Calculated properties

At the DFT-PBEsol level, NbCo2Cu (P3m1) shows a volume per atom of 12.6 Å3/atom.

According to PET-OMat-S (machine-learned potential), NiCo₂Fe₃ (P4/mmm, No. 123) has a volume per atom of 11.5 Å3/atom.

According to DFT-PBE, Na₃Cl₂I (P3̄m1, No. 164) (biaxial ε∥ = +1.6%, (0001) plane) has a volume per atom of 27.2 Å3/atom.

According to SevenNet-l3i5 (machine-learned potential), AlSmGe (I4₁md, No. 109) has a volume per atom of 21.9 Å3/atom.

At the MEAM (force field) level, Co₃Ni (Pm3̄m, No. 221) shows a volume per atom of 11.0 Å3/atom.

According to optB88-vdW, delafossite AgLuO₂ (R3̄m, No. 166) (uniaxially strained by +1.5% along [112̄0]) has a volume per atom of 16.0 Å3/atom.

According to DFT-PBEsol, TaTiC₂ (R3̄m, No. 166) has a volume per atom of 10.5 Å3/atom.

According to DFT (LDA), PbZnO2 (P4mm) has a volume per atom of 15.6 Å3/atom.

At the MACE-MPA-0 (machine-learned potential) level, W₂CoFeO₈ (P2, No. 3) (biaxial ε∥ = +1%, (001) plane) shows a volume per atom of 12.0 Å3/atom.

According to r²SCAN+SOC, SnAl (P63/mmc) has a volume per atom of 28.8 Å3/atom.

At the SevenNet-l3i5 (machine-learned potential) level, Li₄GeS₃O (Cmc2₁, No. 36) shows a volume per atom of 16.7 Å3/atom.

At the rigid-ion Morse (force field) level, Ti₃SrBa₂O₉ (P4mm, No. 99) (biaxial ε∥ = +0.8%, (001) plane) (remark: doubtful) shows a volume per atom of 12.7 Å3/atom.

According to DFT-PBEsol, ordered Sn₀.₅Ge₀.₂₅Si₀.₂₅O₂ (Cmmm, No. 65) (uniaxially strained by +0.75% along [010]) has a volume per atom of 10.4 Å3/atom.

According to DFT-PBEsol, InAg (P3̄m1, No. 164) has a volume per atom of 20.5 Å3/atom.

At the MACE-MPA-0 (machine-learned potential) level, NiCu (P6̄m2, No. 187) (under 2.5 GPa pressure) shows a volume per atom of 11.2 Å3/atom.

At the DFT-PBEsol level, HfZrVN3 (Imm2) (+1% biaxial strain in the (001) plane) shows a volume per atom of 10.9 Å3/atom.

According to rVV10, ordered W₀.₂₅Mo₀.₇₅O₃ (Pm, No. 6) has a volume per atom of 12.9 Å3/atom.

At the PET-OMAD-S (machine-learned potential) level, GeSn4C5 (R3m) shows a volume per atom of 15.5 Å3/atom.

At the DFT-PBEsol level, cubic strontium fluoride (biaxial ε∥ = -0.8%, (110) plane) shows a volume per atom of 15.8 Å3/atom. When unstrained SrF2 (Fm-3m) is measured, the volume is 15.54 Å³/atom (diffraction).

At the RPBE level, rock-salt scandium nitride (uniaxially strained by -2.4% along [110]) shows a volume per atom of 11.6 Å3/atom. As measured, unstrained ScN (Fm-3m) has a volume of 10.94 Å³/atom (diffraction).

According to DFT-PBEsol, CuPS₂ (Amm2, No. 38) has a volume per atom of 15.4 Å3/atom.

At the DFT-PBE level, SnHfSr₂O₆ (C2/m, No. 12) shows a volume per atom of 13.8 Å3/atom.

According to GFN1-xTB (tight binding), Si (Ia-3) has a volume per atom of 20.1 Å3/atom. Experiment gives it a volume of 18.26 Å³/atom (diffraction).

According to DFT-PBEsol, ordered Ge₀.₅Si₀.₅C (P3m1, No. 156) has a volume per atom of 11.1 Å3/atom.

According to rigid-ion Morse (force field), BaTiO3 (Amm2) (+2.4% biaxial strain in the (001) plane) (remark: doubtful) has a volume per atom of 13.3 Å3/atom. Experimentally, unstrained BaTiO3 (Amm2) has a volume of 12.87 Å³/atom (diffraction).

According to DFT-PBE, ZrHf₄CN₄ (R3m, No. 160) (uniaxially strained by +2.4% along [11̄00]) has a volume per atom of 12.1 Å3/atom.

According to DFT-PBE, NbZr₂TiSi₄ (Pmmm, No. 47) has a volume per atom of 16.7 Å3/atom.

At the DFT-PBE level, FeNi (C2/m, No. 12) (uniaxially strained by -1.6% along [001]) shows a volume per atom of 11.3 Å3/atom. In the lab, unstrained FeNi (P4/mmm) shows a volume of 11.49 Å³/atom (diffraction).

According to AM05, HfSi₃O₈ (C2/m, No. 12) has a volume per atom of 8.9 Å3/atom.

At the DFT-PBEsol level, WNb₂TaO₈ (P1̄, No. 2) (uniaxially strained by -3% along [010]) shows a volume per atom of 11.3 Å3/atom.

According to DFT (LDA), cubic boron phosphide (uniaxially strained by -3% along [111]) has a volume per atom of 11.0 Å3/atom. When unstrained BP (F-43m) is measured, the volume is 11.68 Å³/atom (diffraction).

At the PET-OMat-S (machine-learned potential) level, Ru₄Mn₂MoZr (R3̄m, No. 166) shows a volume per atom of 15.0 Å3/atom.